Q: What does r2SCAN+D3(BJ) give for AlBrI2 in P-1?
A: The calculated E_gap is 3.47 eV.

Task: estimate the SevenNet-l3i5 (machine-learned potential) result for Ti2Se in #194 (remark: without LO-TO splitting).
Answer: highest phonon wavenumber at q = 0 (without LO–TO splitting) 327 cm⁻¹

Q: What does r²SCAN give for Be2PN3 in #36 (+1.5% strain along the [001] axis, no transverse cell relaxation)?
A: The ⟨d_NN⟩ is 1.663 angstrom, the min. N–1NN distance is 1.610 angstrom and the longest N bond length in the first coordination shell is 1.844 angstrom.

Task: estimate the r2SCAN+rVV10 result for ZrWSSe3 in #156.
Answer: N(E) within ~0.2 eV of E_F 0.303 states/eV per atom

Q: What does PBEsol give for Nb2VMn in #225?
A: The lowest zone-centre optic mode frequency (negative when imaginary) is 225.2 cm⁻¹.

Task: estimate the MACE-MPA-0 (machine-learned potential) result for Sn5Ge2Si3 in #44.
Answer: Hill shear modulus 17.79 GPa, E_VRH 48.17 GPa, Voigt-Reuss-Hill Poisson ratio ν_VRH 0.354, Vickers hardness predicted by an empirical model 2.686 GPa, isotropic aggregate V_P 4.007 km/s and speed of sound (shear waves, polycrystal) 1.905 km/s

When N2 (Pa-3) at ambient pressure is measured, the highest zone-centre phonon is 2328 cm⁻¹ (Raman).
Task: estimate the rev-vdW-DF2 result for alpha-nitrogen (N) (external pressure of 4.5 GPa) (remark: without LO-TO splitting).
Answer: highest phonon wavenumber at q = 0 (without LO–TO splitting) 2342 cm⁻¹

Measurements on unstrained HfGeO4 (I41/a) find a volume of 10.34 Å³/atom (diffraction).
Task: estimate the SevenNet-l3i5 (machine-learned potential) result for HfGeO4 in I41/a (+2.4% biaxial strain in the (001) plane).
Answer: atomic volume 10.8 A^3/atom

Q: What does PBEsol give for Zr5TaAl3C3 in #8?
A: The N(E) within ~0.4 eV of E_F is 0.452 states/eV per atom, the Hill shear modulus is 95.35 GPa, the E_VRH is 232.4 GPa, the highest Gamma-point phonon wavenumber of the calculated cell is 641.5 cm⁻¹, the alloy formation enthalpy from the R3m parent compounds Zr2AlC and Ta2AlC is -11.33 meV atom⁻¹ and the Voigt-Reuss-Hill Poisson ratio ν_VRH is 0.219.

Q: What does PET-OMat-S (machine-learned potential) give for Pt8Ga in I4/mmm (remark: without LO-TO splitting)?
A: The highest phonon wavenumber at q = 0 (without LO–TO splitting) is 168 cm⁻¹.

Task: estimate the HSE06 result for PbHg2ZnSe4 in Pm (remark: without LO-TO splitting).
Answer: highest phonon wavenumber at q = 0 (without LO–TO splitting) 202 cm⁻¹

Task: estimate the HISS result for Eu3Sn2Se2Te3 in #160.
Answer: maximum site-projected spin moment 6.952 μ_B

Task: estimate the PBEsol result for FeNbO4 in Pnc2 (remark: not the ground state).
Answer: ΔH_f -2.06 eV atom⁻¹

Task: estimate the HSE06 result for Al3SbAs2 in #119.
Answer: calculated E_gap 1.80 eV

Measurements on SrSnP2O8 (C2/c) find a density of 4.146 g/cm³ (single crystal, 298 K, X-ray density, single-crystal X-ray diffraction).
Task: estimate the r²SCAN result for SrSnP2O8 in C2/m.
Answer: density 4.117 g/cm^3, ⟨d_NN⟩ 1.658 angstrom, lattice parameter along the a axis 8.075 angstrom, lattice constant b 5.260 angstrom, length of lattice vector c 7.538 angstrom and conventional-cell β 93.50 °

Q: What does r²SCAN give for Mg3ZnCd in #44 (external pressure of 1 GPa)?
A: The longest Mg bond length in the first coordination shell is 3.345 angstrom and the volumetric change is -1.966 %.

Q: What does r²SCAN give for Ca4Au2BiP in #10?
A: The ΔH_f is -0.97 eV atom⁻¹.

Task: estimate the r2SCAN+D3(BJ) result for CoAsO4 in #12 (ε_biax = -2.4% in the (100) plane).
Answer: lowest zone-centre optic mode frequency (negative when imaginary) 244.6 cm⁻¹

Q: What does PBEsol give for MgCdSSe in #156 (external pressure of 6 GPa)?
A: The calculated direct gap E_g,dir is 1.905 eV.

Task: estimate the r²SCAN result for B2 RhIn (ε_biax = -3% in the (001) plane).
Answer: density 11.05 g/cm^3, ⟨d_NN⟩ 2.775 angstrom, min. Rh–1NN distance 2.775 angstrom, longest Rh bond length in the first coordination shell 2.775 angstrom and strain component in the direction normal to (001) 5.749 %

Q: What does vdW-DF-cx give for Cu2NiPbO4 in #10 (same cell size and shape as Cu2NiSnO4)?
A: The N(E) within ~0.2 eV of E_F is 0.152 states/eV per atom, the degree of spin polarisation around E_F is 78.35 % and the maximum site-projected spin moment is 1.447 μ_B.

In the lab, KBr (Fm-3m) shows a volume of 35.94 Å³/atom (diffraction).
Q: What does r²SCAN give for rock-salt potassium bromide?
A: The atomic volume is 36.1 A^3/atom.

Task: estimate the MVS result for MgTlSb in #129.
Answer: electron effective mass 0.23 m_0

Q: What does r²SCAN give for PdPtSe2 in #47 (same cell size and shape as PdPtS2)?
A: The N(E) within ~0.2 eV of E_F is 0.041 states/eV per atom.

Task: estimate the SG4 result for Ca3CdO4 in Cmmm.
Answer: static k value 16.0

Task: estimate the PBEsol+D3(BJ) result for GaAl5N6 in #156 (-3% strain applied along the [0001] axis).
Answer: atomic volume 10.3 A^3/atom

Q: What does rVV10 give for TiSTe in #187?
A: The atomic volume is 23.4 A^3/atom.

Q: What does HSE12s give for HfTaCoNi in #38?
A: The N(E) within ~0.2 eV of E_F is 0.340 states/eV per atom and the average v_F is 3.136 10⁵ m/s.

Q: What does r²SCAN give for Mo2WRh5 in #38?
A: The N(E) within ~0.4 eV of E_F is 0.741 states/eV per atom, the highest Gamma-point phonon wavenumber of the calculated cell is 246.5 cm⁻¹ and the alloy formation enthalpy from the Amm2 parent compounds Mo3Rh5 and W3Rh5 is -6.086 meV atom⁻¹.

Task: estimate the PBEsol result for Al5P4As in #82 (remark: doubtful).
Answer: electron effective mass 0.31 m_0

Q: What does r2SCAN+D4 give for Cd2InPN4 in #31 (same cell size and shape as Mg2InPN4) (remark: doubtful)?
A: The relative permittivity ε_r (electronic contribution, averaged over directions) is 5.495 and the direction-averaged n(0) is 2.344.

Q: What does PBEsol give for Co2MnFe in #123?
A: The atomic volume is 11.1 A^3/atom.